{"compound": "SrCaY₄O₈", "space_group": "Amm2", "method": "GGA-PBEsol", "energy of formation [eV/atom]": -3.4}
{"compound": "SbAl₃N₂P₂", "space_group": "P3m1", "method": "GGA-PBEsol", "density of states within about 0.2 eV of the Fermi level [states/eV per atom]": 0.194}
{"compound": "Nb₄Mo₃Co₂", "space_group": "P-3m1", "method": "HSE", "computed band gap [eV]": 0.0}
{"compound": "Ni4CuIn", "space_group": "F-43m", "method": "MACE-MPA-0 (machine-learned potential)", "volume [Å³/atom]": 13}
{"compound": "Sr₂IrPtSi₂", "space_group": "P-4m2", "system": "applied [100]–[001] shear of +5.4%", "method": "HSE", "density of states within about 0.2 eV of the Fermi level [states/eV per atom]": 0.254}
{"compound": "WPd₃Cu₂", "space_group": "P4/mmm", "system": "-2% (001) biaxial strain", "method": "HSE", "computed band gap [eV]": 0.0}
{"compound": "SbAs₃Te₆", "space_group": "P2₁/m", "method": "LDA", "remark": "doubtful: it includes the strain energy of another functional's geometry", "energy of formation [eV/atom]": 0.0}
{"compound": "NiAs-type BaO", "method": "GGA-PBEsol", "elastic constant C33 [GPa]": 171.2, "elastic constant C44 [GPa]": 26.02, "Poisson's ratio (Hill average)": 0.323, "longitudinal speed of sound in a polycrystal [km/s]": 4.312, "transverse speed of sound in a polycrystal [km/s]": 2.204, "elastic Debye temperature [K]": 270.2, "measured": "BaO (Fm-3m): Poisson's ratio = 0.297 (isotropic average of measured elastic constants); BaO (rock salt, Fm-3m): longitudinal speed of sound = 4.528 km/s (296 K, adiabatic, Hill average of single-crystal constants, ultrasonic pulse), transverse speed of sound = 2.43 km/s (298 K, adiabatic, Hill average of single-crystal constants, ultrasonic pulse), Debye temperature = 291.6 K (298 K, from elastic constants, Hill average of single-crystal constants)"}